Calculated properties

[DFT (r2SCAN)] P4Te3 (R-3m) (remark: doubtful: it relaxed to a cell whose proportions differ from the given one's by over 8%): volume per atom = 23.5 A^3/atom
[PBEsol+DMFT] Ge2IrPdSr (I-4m2): largest screened d-shell local moment in the paramagnetic phase = 0.029 μ_B, maximum instantaneous local moment of a d shell = 0.735 μ_B, ratio of the quasiparticle effective mass to the band mass = 1.008
[GFN1-xTB (tight binding)] 4H-CSi, uniaxial [11-20] strain of +1.6%: volume per atom = 11.4 A^3/atom [expt.: unstrained CSi (24-layer polytype, R3m): volume = 10.37 Å³/atom (diffraction)]
[hybrid DFT (HSE06)] NiPtV10 (P-1) (remark: doubtful: the cell and its end members may not have kept one structure): V5Pt–V5Ni mixing energy (C2/m endmembers as reference) = -1.810 meV/atom
[SOGGA11] FGeSr (R-3m) (remark: doubtful: it relaxed to a cell whose proportions differ from the given one's by over 8%): effective mass of electrons = 0.08 m0
[MACE-MPA-0 (machine-learned potential)] SrCu3Ga (I4mm) (remark: without LO-TO splitting): highest-frequency Γ mode without LO–TO splitting = 178 1/cm
[DFT (r2SCAN)] H6LuRh (R-3m) (remark: without LO-TO splitting): highest-frequency Γ mode without LO–TO splitting = 2089 1/cm
[EAM (force field)] AgAuZr6 (Pm-3): bulk modulus B0 = 99 GPa